Calculated properties

the Boltzmann equation for a metal (r2SCAN, scaled by Ziman's formula, with PBEsol's spin-orbit correction) run on Sc2SbTe (space group No. 194) finished: phonon-limited resistivity at 77 K from the Ziman formula (r2SCAN, including any spin-orbit correction) = 4.93 μΩ·cm
r2SCANh run on Ag2InGaO4 (space group No. 164) finished: calculated bandgap = 1.63 eV
HSE06 hybrid DFT run on LaZrO2N (space group Pnma) finished: calculated bandgap = 2.84 eV; vs observed: band gap = 2.8 eV
HSE06 hybrid DFT run on Ti3Sn7O20 (space group No. 65) finished: phonon thermal conductivity in the direction of highest conductivity at 300 K from HSE06 Boltzmann transport calculations = 18.36 W/m-K
r2SCAN meta-GGA run on hexagonal Mn5Si3(10-12) surface finished: E_vac − EF = 4.38 eV
r2SCAN meta-GGA run on Sr2ZnWO6 (space group I4/m), (112) surface finished: specific surface energy = 1.09 J m-2
HSE06 hybrid DFT run on MgGaO(BO3) (space group Pnma) finished: calculated bandgap = 5.29 eV
r2SCAN+D4 run on LaV3O9 (space group No. 11) finished: magnetic moment per atom = 0.00 μ_B/atom
HSE06, on the structure from r2SCAN+rVV10, of the electrons alone, at long wavelengths run on Ti3GeO8 (space group C222) finished: birefringence at the HSE06 level = 0.015, n (HSE06) = 2.203
HSE06 hybrid DFT run on BiAl(BO3)2 (space group No. 5) finished: calculated direct gap Eg^dir = 6.03 eV
Boltzmann equation in r2SCAN, with Sc's mass set to 88.9 run on Sr6ScGa(BO3)6 (space group No. 148), temperature: 300, mass of: Sc, mass: 88.9 finished: relative coherence contribution to the lattice thermal conductivity at 300 K (BTE, r2SCAN, one element's mass changed) = 14.77 %, 4-phonon to total scattering rate ratio τ_4ph⁻¹/τ_tot⁻¹ for heat-carrying modes with one element's mass rescaled (phonon BTE, r2SCAN, 300 K) = 5.7 %, mean free path above which phonons carry half of the heat at 300 K (Boltzmann transport equation, r²SCAN, altered mass for one element) = 27.9 nm, a-axis lattice thermal conductivity κ_lat at 300 K with mass substitution on one element (r2SCAN, phonon BTE) = 2.55 W/m-K, b-axis lattice thermal conductivity at 300 K (BTE, r2SCAN) with the atomic mass of one element changed = 2.55 W/m-K, κL along c at 300 K (r2SCAN BTE, mass of one atomic species changed) = 3.16 W/m-K
r2SCAN meta-GGA run on TaMn2B4(001) surface (space group No. 71) finished: E_vac − EF = 3.40 eV